Computed values

DFT (PBEsol) gives Ba8Te3SeH8 [C2/m] a cell volume per atom of 25.0 Å³/atom.
r²SCAN+D3(BJ) gives W2MoReSe8 [Imm2] a cell volume per atom of 20.5 Å³/atom.
PET-MAD-S 1.6+D3(BJ) (machine-learned potential) predicts that CH6N4O4 [P21/c] has a cell volume per atom of 8.6 Å³/atom. Experimentally, it has a volume of 9.09 Å³/atom (296 K, diffraction).
DFT (r2SCAN) predicts that TiNbW2Al12 [Pmmm] has a cell volume per atom of 15.2 Å³/atom.